Task: estimate the DFT (LDA) result for tetragonal AuLiSb (P4$_2$/mmc, No. 131).
Answer: volume 21.0 Å3/atom

Q: What does LCBOP (force field) give for cubic diamond (C) (+2.4% (001) biaxial strain)?
A: The volume is 5.9 Å3/atom.
Experimentally, unstrained C (Fd-3m) has a volume of 5.67 Å³/atom (303 K, diffraction).

Task: estimate the MACE-MPA-0 (machine-learned potential) result for MgCdZn2O4 (Pm).
Answer: volume 13.4 Å3/atom

Task: estimate the DFT-PBEsol result for orthorhombic B$_4$Fe$_2$Mo (Immm, No. 71) (+1.5% uniaxial strain parallel to [001]).
Answer: volume 8.2 Å3/atom
Experimentally, unstrained B4Fe2Mo (Immm) has a volume of 8.47 Å³/atom (diffraction).

Q: What does DFT (LDA) give for α-Ti?
A: The volume is 16.1 Å3/atom.
In experiments on it, the volume is 17.66 Å³/atom (diffraction).

Task: estimate the PET-MAD-S 1.6+D3(BJ) (machine-learned potential) result for AlB7P8 (Imm2) (remark: doubtful: it relaxed to a cell whose proportions differ from the given one's by over 8%).
Answer: volume 17.7 Å3/atom

Task: estimate the DFT-PBE result for trigonal As$_2$MnV (P-3m1, No. 164).
Answer: volume 15.9 Å3/atom

Task: estimate the DFT (LDA) result for tetragonal As$_2$CuGaRb (P-4m2, No. 115) (at a pressure of 6 GPa).
Answer: volume 22.4 Å3/atom

Task: estimate the DFT (LDA) result for orthorhombic Cu$_5$NiSn$_2$ (Pmm2, No. 25) (+1.2% uniaxial strain parallel to [001]).
Answer: volume 13.3 Å3/atom

Q: What does vdW-DF2 give for trigonal CuIrNi (P3m1, No. 156)?
A: The volume is 13.8 Å3/atom.

Task: estimate the DFT (LDA) result for trigonal ordered Si$_{0.5}$Ge$_{0.5}$ (P3m1, No. 156) (-0.5% uniaxial strain parallel to [1-100]).
Answer: volume 20.8 Å3/atom

Q: What does PET-OMat-S (machine-learned potential) give for Sc4InN5 (C2/m) (+2% uniaxial strain along [100])?
A: The volume is 12.0 Å3/atom.

Task: estimate the DFT-PBEsol result for LiTaO3 (Pnma).
Answer: volume 10.2 Å3/atom
As measured, LiTaO3 (R3c) has a volume of 10.56 Å³/atom (diffraction).

Task: estimate the DFT-PBEsol result for monoclinic BiCu$_3$InNi$_3$ (Pm, No. 6) (+0.5% (001) biaxial strain).
Answer: volume 13.7 Å3/atom

Q: What does PET-MAD-S 1.6 (machine-learned potential) give for orthorhombic ordered Ti$_{0.5}$Hf$_{0.5}$Se$_2$ (Imma, No. 74)?
A: The volume is 24.0 Å3/atom.

Q: What does DFT (r2SCAN) give for cubic Laves phase Ni$_2$Y?
A: The volume is 15.1 Å3/atom.
As measured, it has a volume of 15.36 Å³/atom (diffraction).